{"formula": "trigonal yttrium copper zinc arsenide (YCuZnAs₂)", "sg": "P3m1, #156", "xc": "r2SCAN meta-GGA", "volume [Å³ per atom]": 19.5}
{"formula": "monoclinic sodium iron fluoride (Na₃FeF₅)", "sg": "C2/c, #15", "xc": "r2SCAN+U", "volume [Å³ per atom]": 12.1}
{"formula": "LiMn2O4", "sg": "Pm", "xc": "r2SCAN+U", "volume [Å³ per atom]": 9.7, "experimental value": "LiMn2O4 (Fd-3m): volume 10.01 Å³/atom (295 K, diffraction)"}
{"formula": "triclinic Cs₃NiO₂(O₂)₂", "sg": "P-1, #2", "xc": "r2SCAN+U", "volume [Å³ per atom]": 22.9}
{"formula": "Li3V2B6", "sg": "P-6m2", "xc": "r2SCAN meta-GGA", "volume [Å³ per atom]": 10.3}
{"formula": "hexagonal calcium ruthenium boride (CaRu₃B₂)", "sg": "P6/mmm, #191", "xc": "r2SCAN meta-GGA", "volume [Å³ per atom]": 13.2}
{"formula": "orthorhombic rubidium protactinium fluoride (RbPaF₆)", "sg": "Cmme, #67", "xc": "r2SCAN+rVV10", "volume [Å³ per atom]": 17.5, "experimental value": "volume 17.73 Å³/atom (diffraction)"}
{"formula": "tetragonal lanthanum manganese gallium germanide (La₂Mn₂GaGe₃)", "sg": "I-4m2, #119", "xc": "DFT (PBE)", "volume [Å³ per atom]": 20.7}
{"formula": "orthorhombic sodium chromium oxide (NaCr₂O₄)", "sg": "Pnma, #62", "xc": "r2SCAN meta-GGA", "volume [Å³ per atom]": 9.7}
{"formula": "Hf5Zr4C", "sg": "P-3m1", "case": "no spin", "xc": "r2SCAN meta-GGA", "volume [Å³ per atom]": 21.1}
{"formula": "monoclinic calcium nickel oxide (CaNi₃O₆)", "sg": "C2/m, #12", "xc": "r2SCAN meta-GGA", "volume [Å³ per atom]": 11.4}
{"formula": "monoclinic iron molybdenum oxide (FeMoO₄)", "sg": "P2/c, #13", "xc": "r2SCAN meta-GGA", "volume [Å³ per atom]": 12.0}